Simulation summary

1. Si5Ge2Sn3 (R3m): MACE-MPA-0 (machine-learned potential) elastic stiffness constant C$_{44}$ 23.75 GPa, Poisson's ratio (Hill) 0.328, empirically estimated Vickers hardness 4.040 GPa
2. BN (P$\bar{6}$m2): DFT (PBE) (remark: doubtful) hole effective mass m$_h$* harmonically averaged over directions 0.911 mₑ
3. 2H-MoTe$_2$: r2SCAN+rVV10 hole effective mass m$_h$* harmonically averaged over directions 1.344 mₑ
4. MnAu$_2$ (I4/mmm), (0 0 1) surface, 4.3 Å film: r2SCAN meta-GGA DOS within ~0.2 eV of E$_F$ 0.277 states/eV per atom, spin polarisation in the vicinity of the Fermi level 8.31 %, largest local magnetic moment (spin contribution) 4.295 μB
5. TaTi$_2$Si$_3$C$_6$ (P3m1): revTPSS (remark: doubtful: the average over energy may be far from the value at the Fermi level itself, and can even change the other way) DOS within ~0.4 eV of E$_F$ 0.181 states/eV per atom
6. TiTaC2 (P4/mmm), (110) surface, 11.0 Å film: r2SCAN meta-GGA DOS within ~0.2 eV of E$_F$ 0.295 states/eV per atom
7. NbW$_2$Mo$_2$ (Cm), (0 1 0) surface, 6.8 Å film: r2SCAN meta-GGA (remark: doubtful: it includes the strain energy of another functional's geometry) surface energy per unit area 3.23 J m⁻²
8. ordered Si$_{0.5}$Ge$_{0.5}$O$_2$ (I4$_1$md): rigid-ion Morse (force field) mean atomic volume 8.9 Å³ per atom
9. alpha-quartz GeO$_2$ (P3$_2$21), N$_{\mathrm{O}}$ center, 16.7% N: DFT (PBE) net magnetic moment of the simulation cell (spin only) 1 μB, largest local magnetic moment (spin contribution) 0.612 μB
10. ZrSn$_2$PtSe$_8$ (P2/m), atomically thin sheet, 1 layer: r2SCAN+D3(BJ) valence band maximum below the vacuum level 6.09 eV
11. Mg$_3$ZnS$_3$O (Amm2), neutral V$_{\mathrm{Mg}}$ center (next to 2 O), 32-atom cell: r2SCAN meta-GGA (remark: doubtful) net magnetic moment of the simulation cell (spin only) 0.471 μB, largest local magnetic moment (spin contribution) 0.063 μB
12. PdPb$_2$ (I4/mcm): DFT (PBE) mean atomic volume 24.2 Å³ per atom [measured: volume = 22.95 Å³/atom (diffraction)]
13. Ti2CN (R-3m), (11-20) surface, 7.5 Å film: DFT (PBEsol) DOS within ~0.2 eV of E$_F$ 0.337 states/eV per atom
14. Janus SnSSe, atomically thin sheet, 4 layers: HSE06@PBE (remark: doubtful) valence band maximum below the vacuum level 5.92 eV
15. CoI2, sheet: DFT (PBE) a-axis length 4.030 Å, ⟨d$_{NN}$⟩ 2.791 Å, thickness excluding van der Waals radii 3.079 Å, average distance from I to its 3 nearest neighbors 2.791 Å
16. HfSSe (P3m1), Bi substituting for S, under +1.5% of biaxial strain in the (0001) plane, 1 in 9: DFT (PBE) (remark: doubtful: it includes the strain energy of another functional's geometry) energy of substitution 3.47 eV
17. SnGe (F-43m), (110) surface, 6.6 Å film, hydrogen-capped: DFT (PBE) distance between the slab's top and bottom atomic planes, not counting H 4.291 Å, minimum pair distance r$_{min}$ (H atoms omitted) 2.657 Å
18. NbWS$_3$Se (P3m1), Bi$_{\mathrm{Nb}}$ center, 1 in 4: AM05 DOS within ~0.4 eV of E$_F$ 0.283 states/eV per atom
19. HgZnSeTe (R3m), (11-20) surface, 8.6 Å film: DFT-LDA valence band maximum below the vacuum level 5.54 eV
20. AlN, (10$\bar{1}$0) surface, 10.8 Å film: r2SCAN meta-GGA ⟨d$_{NN}$⟩ 1.834 Å, z$_{max}$ − z$_{min}$ of the slab's atomic positions 8.866 Å, separation of the closest pair of atoms 1.761 Å
21. Nb$_3$CN$_2$ (Immm): DFT (PBEsol) calculated E$_g$ 0.00 eV
22. YF$_3$ (P$\bar{3}$m1), (10$\bar{1}$0) surface, 13.6 Å film: PET-OMAD-S (machine-learned potential) surface energy per unit area 0.38 J m⁻²
23. SnPtSe$_4$, atomically thin sheet: r2SCAN meta-GGA valence band maximum below the vacuum level 5.74 eV
24. NbP (I4$_1$md): DFT (PBEsol) mean atomic volume 15.6 Å³ per atom